## Fe$_{2}$CoNi (space group P4mm, No. 99), +0.75% strain applied along the [100] axis
DFT (PBEsol) results
lattice constant c: 20.83 Å
density: 8.801 g/cm³
mean distance to the nearest neighbour: 2.472 Å
shortest distance from Fe to its first shell of neighbours: 2.457 Å
longest distance from Fe to its first shell of neighbours: 2.501 Å
mean transverse strain: -0.201 %

## SnSiO$_{4}$ (space group I$\bar{4}$, No. 82)
DFT (PBE) results
lowest optical phonon at the zone centre (negative if imaginary): 116.5 cm⁻¹

## HfTiSi2 (space group Cmmm)
DFT (r2SCAN) results
remark: doubtful: it includes the strain energy of another functional's geometry
energy of formation: -0.45 eV per atom

## fluorite-type CoSi$_{2}$ (space group Fm$\bar{3}$m, No. 225), +3% [111] uniaxial strain, lateral dimensions fixed
GFN1-xTB (tight binding) results
remark: without LO-TO splitting
top optical phonon: 311 cm⁻¹

## MgZn$_{3}$O$_{4}$ (space group P3m1, No. 156)
AM05 results
mean electron mass: 0.22 electron masses

## Ta$_{5}$NbC$_{6}$ (space group Cmmm, No. 65)
MACE-MPA-0 (machine-learned potential) results
bulk modulus: 377 GPa

## NiAl$_{3}$ (space group R$\bar{3}$m, No. 166)
DFT (PBEsol) results
remark: doubtful
density of states within about 0.2 eV of the Fermi level: 0.290 states/eV per atom

## h-BN, ε$_{biax}$ = +2.4% in the (0001) plane
DFT (LDA) results
volume: 8.9 Å³ per atom
lab value: unstrained BN (P63/mmc): volume 9.04 Å³/atom (diffraction)

## Ga5PAs4 (space group R3m), +0.5% biaxial strain in the (0001) plane
DFT (PBE) results
energy relative to the unstrained cell: 0.437 meV/atom
mean in-plane stress, positive in tension: 0.739 GPa

## Ca$_{3}$MnReS$_{7}$ (space group I4mm, No. 107)
DFT (PBEsol) results
volume: 20.8 Å³ per atom

## CaTi$_{2}$SnO$_{6}$ (space group Fm$\bar{3}$m, No. 225)
SevenNet-0 (machine-learned potential) results
shear modulus (Hill average): 88.19 GPa
Young's modulus (Hill average): 226.3 GPa
elastic constant C11: 300.9 GPa
elastic constant C12: 110.2 GPa
elastic constant C44: 83.72 GPa

## Mn2SnMoO7 (space group Cm), +2% biaxial strain in the (001) plane, other dimensions held
DFT (LDA) results
mean distance to the nearest neighbour: 1.893 Å
shortest distance from Sn to its first shell of neighbours: 1.965 Å
longest distance from Sn to its first shell of neighbours: 2.279 Å

## SrIn$_{2}$Ag (space group P4/mmm, No. 123), +3% strain applied along the [100] axis
DFT (PBEsol) results
remark: doubtful
energy relative to the unstrained cell: 3.658 meV/atom

## RuCoNiSi$_{6}$ (space group Imm2, No. 44), at 16 gigapascals
DFT (PBE) results
density of states within about 0.2 eV of the Fermi level: 0.304 states/eV per atom

## HfZrN2 (space group P-6m2)
optB86b-vdW results
remark: doubtful
mean Fermi velocity: 4.638 10⁵ m/s

## HfReS$_{2}$Se$_{2}$ (space group P3m1, No. 156), using the MoReS$_{2}$Se$_{2}$ cell parameters
PBE+D3(BJ) results
mean distance to the nearest neighbour: 2.477 Å
mean distance from the Hf site to its 6 nearest neighbours: 2.554 Å